Within HSEsol, Mg3La2O6 (R3m) is found to have a volume of 14.9 A^3/atom.
Within HSE06+D3, C2ClNO (P-1) is found to have a calculated direct gap E_g,dir of 5.211 eV.
Within PBEsol, VMn3Se6 (R-3) is found to have a volume of 17.8 A^3/atom.
When AgScO2 (R-3m) is measured, the optical gap is 3.8 eV (powder, diffuse reflectance). Within evGW@r2SCAN, delafossite AgScO2 (R-3m) is found to have a calculated E_gap of 4.26 eV.
Within r²SCAN, Hf2ZrTiO8 (P-42m) is found to have a calculated E_gap of 3.85 eV.
Ge6Si3C (R3m) ((0001) in-plane biaxial strain of -1.2%) was studied in GFN1-xTB (tight binding), where its electronic density of states near the Fermi level (within about 0.2 eV) equals 0.108 states/eV per atom.
LiCu2SbS4 (I-42m) was studied in SCAN0, where its calculated direct gap E_g,dir equals 2.019 eV.
Within BLYP, Ag3Cu4 (I4/mmm) ((001) in-plane biaxial strain of -2%) is found to have a calculated E_gap of 0.00 eV.
Within AM05, Al2TeSe2 (P1) (with the lattice vectors of Ga2TeSe2) (remark: doubtful) is found to have a hole effective mass (harmonic mean over directions) of 0.584 m_e.
SnSSe (P63mc) was studied in r2SCAN+rVV10, where its E_form equals -0.49 eV per atom.
Within PBEsol, Ta3MoN2 (P3m1) ((0001) in-plane biaxial strain of -3%) is found to have a volume of 12.6 A^3/atom.
TaW5Mo4 (P4/mmm) ((001) in-plane biaxial strain of +3%) was studied in HSE06 (remark: doubtful), where its electronic density of states near the Fermi level (within about 0.2 eV) equals 0.343 states/eV per atom.
Fe4MnPdPt4Ni2 (P4mm) was studied in HSE06, where its E_form equals -0.43 eV per atom.
Within r²SCAN, Ca4SbBr5 (C2/m) is found to have an E_form of -2.14 eV per atom.
CaCdOS (P63mc) was studied in PBEsol, where its E_form equals -1.74 eV per atom.
Rb2TaBr6 (Fm-3m) was studied in PBEsol, where its E_form equals -1.44 eV per atom.
Within PET-OMAD-S (machine-learned potential), SnCdSSe (P2/m) (-2.4% (001) biaxial strain, out-of-plane dimension fixed) is found to have an E(ε) − E(0) of 11.97 meV/atom and a ⟨σ_∥⟩ (tension positive) of -3.631 GPa.
ZrMo4Se10 (P-3m1) was studied in HSE06 (remark: doubtful: it includes the strain energy of another functional's geometry), where its E_form equals -0.58 eV per atom.
Within rVV10, C7H6Bi2 (P21) is found to have a lowest zone-center optical phonon frequency (negative if imaginary) of 13.43 cm-1.
Within SevenNet-0 (machine-learned potential), Zn5Ir6Al (Immm) (uniaxial strain ∥ [100]: -1%) is found to have an E(ε) − E(0) of 0.494 meV/atom and a uniaxial stress (tension positive) of -1.109 GPa.
Within LDA, monoclinic BaBiO3 (C2/m) ((001) in-plane biaxial strain of +1.5%) (remark: doubtful: the gap is so narrow that the bands may be crossed or inverted) is found to have a calculated direct gap E_g,dir of 0.915 eV.
Within r²SCAN, BaVO2H (P4/mmm) is found to have a magnetic moment of 0.00 μ_B/atom.
Ga3Al5P7As (R3m) was studied in HSE06, where its E_form equals -0.63 eV per atom.
Within Hartree-Fock, Cd2Hg2Se3S (Pm) is found to have a median optical transition energy of 12.01 eV.
TaMoS2Se2 (R3m) was studied in PBEsol+DMFT, where its largest long-lived d-shell local moment in the paramagnetic state equals 0.000 μB, its highest instantaneous on-site magnetic moment of the d electrons equals 1.758 μB and its quasiparticle mass enhancement equals 1.007.
Sr2AsBr (R-3m) was studied in PBEsol, where its E_form equals -1.65 eV per atom.
Within HSE06, MgZnS2 (P-4m2) ((001) in-plane biaxial strain of -0.75%) is found to have a calculated direct gap E_g,dir of 3.802 eV, an E(ε) − E(0) of 0.627 meV/atom and a ⟨σ_∥⟩ (tension positive) of -0.565 GPa.
Sc4TiCd5 (P4/mmm) ((110) in-plane biaxial strain of -0.5%) was studied in PBEsol, where its volume equals 20.4 A^3/atom.
EuAgTeF (P4/nmm) (uniaxial strain ∥ [110]: +3%) was studied in PBEsol, where its volume equals 21.2 A^3/atom.
La3Mg5ScGa6 (F222) was studied in MACE-MPA-0 (machine-learned potential), where its volume equals 23.5 A^3/atom.
TaMnNi5Rh (Pmmm) (uniaxial strain ∥ [010]: -0.8%) was studied in r²SCAN, where its distance from Mn to its farthest first-shell neighbor equals 2.585 angstrom and its strain averaged over the two transverse directions equals 0.232 %.
Within rev-vdW-DF2, ZrPt3S4Se4 (P3m1) (pressure: 1 GPa) is found to have a volume of 20.2 A^3/atom.